DFT results

crystal; symmetry; system; method; remark; result; expt.
C11b Cr2Al; I4/mmm; -; HISS; -; "average DOS within approximately ±0.2 eV of the Fermi level 0.383 states/eV per atom; average band velocity magnitude at E_F 5.605 10⁵ m/s"; -
CaLaAsS; R3m; -; TASK; -; hole conductivity effective mass (directional harmonic mean) 0.707 mₑ; -
ZrAgGa; P-6m2; -; GGA-PBEsol; -; "elastic stiffness coefficient c13 85.11 GPa; elastic stiffness coefficient c33 159.1 GPa; elastic stiffness coefficient c44 61.65 GPa; Drude plasma energy ħω_p averaged over directions 4.136 eV; in-plane Drude plasma frequency 3.068 eV; intraband plasma energy for polarisation parallel to the c axis 5.700 eV"; -
Ga₄B₂As₃Sb₃; P3m1; -; GGA-PBEsol; -; "G_VRH 32.51 GPa; Young's modulus (Voigt–Reuss–Hill average) 83.85 GPa; elastic stiffness coefficient c11 99.15 GPa; elastic stiffness coefficient c12 48.80 GPa; elastic stiffness coefficient c13 38.80 GPa; elastic stiffness coefficient c33 153.8 GPa"; -
aluminum tin telluride (AlSnTe₃); P3̄1m; +2% biaxial strain in the (0001) plane, other dimensions held; DFT-LDA; without LO-TO splitting; ω_max(Γ) 266 cm⁻¹; -
CdZn₃Se₂Te₂; R3m; +2.25% uniaxial strain along [11-20], other dimensions held; DSH; -; computed energy gap 1.15 eV; -
potassium beryllium antimonide (KBeSb); P6̄m2; -; vdW-DF2; without LO-TO splitting; ω_max(Γ) 460 cm⁻¹; -
wolframite-type magnesium molybdate; P2/c; -2.4% biaxial strain in the (001) plane; HSE; -; computed energy gap 3.94 eV; unstrained MgMoO4 (C2/m): band gap 4.97 eV (single crystal, optical absorption edge)
Ga₆P₂AsSb₃; P3m1; -; SevenNet-l3i5 (machine-learned potential); without LO-TO splitting; ω_max(Γ) 332 cm⁻¹; -
titanium niobium oxide (TiNbO₄); I4̄m2; -2% uniaxial strain along [001]; SevenNet-0 (machine-learned potential); -; volume 12.5 Å³/atom; -
InAl₂P₂N; P3m1; -; PET-OMAD-S (machine-learned potential); -; volume 18.6 Å³/atom; -
Cd4Zn4S7Se; P3m1; -; r²SCAN; -; "lattice parameter along the a axis 3.984 angstrom; lattice parameter c 26.48 angstrom; crystal density 4.629 g/cm^3; mean nearest-neighbour distance 2.403 angstrom"; -
sodium indium phosphide (Na₃InP₂); Ibam; -3% biaxial strain in the (001) plane, other dimensions held; GGA-PBEsol; -; "elastic strain energy 7.362 meV/atom; mean in-plane stress σ_∥ (positive = tensile) -1.677 GPa"; -
Na2TlBiI4Br2; P1; -; r²SCAN; -; total (electronic + ionic) dielectric constant 12.9; -
Li4TiSnO6; C2/m; -; r2SCAN+D3(BJ)-ATM; doubtful: the cell and its end members may not have kept one structure; ΔE_mix vs. Cmmm Li₂SnO₃ and Cmmm Li₂TiO₃ 23.41 meV/atom; -
CaLaAsTe; R3m; -; GGA-PBEsol; -; "hole conductivity effective mass (directional harmonic mean) 0.478 mₑ; G_VRH 30.91 GPa; Young's modulus (Voigt–Reuss–Hill average) 77.34 GPa; elastic stiffness coefficient c11 94.30 GPa; elastic stiffness coefficient c12 28.37 GPa"; -
VMoSe₃Te; P3m1; -; r2SCAN+rVV10; -; "crystal density 6.497 g/cm^3; mean nearest-neighbour distance 2.548 angstrom; lattice parameter along the a axis 3.388 angstrom; lattice parameter c 13.15 angstrom; avg. NN distance at the V site (6 neighbors) 2.506 angstrom"; -
GeSi₃; Pmma; -; r²SCAN; -; volume 20.7 Å³/atom; -
CsAlSeS; Ama2; +0.5% uniaxial strain along [001]; TM; -; volume 34.9 Å³/atom; -
intermetallic CdLaAuGa; F4̄3m; -; r²SCAN; without LO-TO splitting; ω_max(Γ) 144 cm⁻¹; -
ε-Au₃In; -; -3% uniaxial strain along [001]; r²SCAN; without LO-TO splitting; ω_max(Γ) 151 cm⁻¹; -
BaSrSeTe; R3m; -; WC; -; Debye temperature from elastic constants 213.9 K; -
intermetallic ScAgCuIn; F4̄3m; -; vdW-DF-cx; doubtful: it includes the strain energy of another functional's geometry; E_f -0.31 eV/atom; -
intermetallic Ca₂CuZn₃; R3̄m; -; r²SCAN; -; E_f -0.22 eV/atom; -
titanium silver antimonide (TiAg₂Sb); P4/mmm; -; PET-OMAD-S (machine-learned potential); -; wavenumber of the lowest-lying optical phonon at the Brillouin zone centre (negative if imaginary) 67.03 cm⁻¹; -
Ce2O2Te; P-3m1; -; GGA-PBEsol; -; wavenumber of the lowest-lying optical phonon at the Brillouin zone centre (negative if imaginary) 105.6 cm⁻¹; -
HfZrGe2O8; Cmmm; -; r2SCAN0; -; computed lowest direct bandgap 4.353 eV; -
Al₅P₂AsN₂; I4̄m2; -; HSE; -; computed energy gap 1.83 eV; -
CaF2; Fm-3m; +3.38% shear strain between [110] and [001]; vdW-DF3-opt1; -; wavenumber of the lowest-lying optical phonon at the Brillouin zone centre (negative if imaginary) 246.1 cm⁻¹; -
barium niobium oxide (Ba₂Nb₂O₇); C2/m; +1.5% uniaxial strain along [010]; HSE; -; computed lowest direct bandgap 5.816 eV; -
Mo3Ir; Pm-3n; +2% uniaxial strain along [111]; r²SCAN; -; volume 15.4 Å³/atom; -
cesium potassium rubidium fluoride (CsK₂Rb₂F₅); C2/m; -; rMS-RPBEl; -; computed energy gap 6.65 eV; -